Simulation summary

## AlGa₃Sb₃N (Pmm2, No. 25)
DFT (PBEsol) results
volume: 23 Å^3/atom

## KGaSnS4 (I-4), -0.75% biaxial strain in the (001) plane
rev-vdW-DF2 results
volume: 28 Å^3/atom

## nitrogen(IV) oxide (Im-3, No. 204), P = 4 GPa
HSE06+D3 results
volume: 11 Å^3/atom
experiment: NO2 (Im-3) at ambient pressure: volume = 12.94 Å³/atom (100 K, diffraction)

## InZnMg (F-43m, No. 216)
DFT (LDA) results
volume: 20 Å^3/atom

## SnInAu (Pmn2₁, No. 31)
DFT (r2SCAN) results
volume: 25 Å^3/atom

## GaPO2Se2 (P1)
DFT (r2SCAN) results
volume: 21 Å^3/atom

## RhScTe (F-43m, No. 216), +1.5% isotropic strain within the (001) plane
rev-vdW-DF2 results
volume: 21 Å^3/atom

## RbCN (Pmmn)
hybrid DFT (HSE06) results
volume: 27 Å^3/atom

## InGeTe₃ (P-31m, No. 162)
DFT (LDA) results
volume: 30 Å^3/atom

## BaAs₂O₄ (R-3m, No. 166)
HSE06+D3 results
volume: 17 Å^3/atom

## WC-type tantalum(III) nitride
DFT (r2SCAN) results
volume: 11 Å^3/atom
experiment: volume = 10.78 Å³/atom (diffraction)

## Ga3Al3P4Bi2 (Pmm2)
PET-MAD-S 1.6 (machine-learned potential) results
volume: 24 Å^3/atom

## indium(II) sulfide (C2/m, No. 12)
r2SCAN+D3(BJ) results
volume: 27 Å^3/atom
experiment: InS (Pnnm): volume = 23.29 Å³/atom (diffraction)

## CdMg3O4 (R-3m)
r2SCAN+rVV10+SOC results
volume: 10 Å^3/atom

## AlCuBe₂Te₄ (I-42m, No. 121)
DFT (r2SCAN) results
volume: 25 Å^3/atom

## TiCaBaSe₄ (P4/nbm, No. 125)
DFT (r2SCAN) results
volume: 35 Å^3/atom

## SrBaCsFrF₆ (F-43m, No. 216)
DFT (PBEsol) results
volume: 23 Å^3/atom

## GaPdV (P-62m, No. 189)
hybrid DFT (HSE06) results
volume: 15 Å^3/atom

## Pt₃TiSc₂ (Immm, No. 71)
hybrid DFT (HSE06) results
volume: 17 Å^3/atom

## TiAg₂S₃ (Cc, No. 9)
hybrid DFT (HSE06) results
volume: 23 Å^3/atom

## PtRuO₄ (Cmmm, No. 65), +2.4% isotropic strain within the (001) plane
r2SCAN+SOC results
volume: 11 Å^3/atom

## ZnCaSr₂ (P4mm, No. 99)
DFT (r2SCAN) results
volume: 39 Å^3/atom

## Ga₄PAsSb₂ (Pmm2, No. 25)
AM05 results
volume: 25 Å^3/atom

## Bi₂TeO₆ (Ccce, No. 68)
DFT (PBEsol) results
volume: 14 Å^3/atom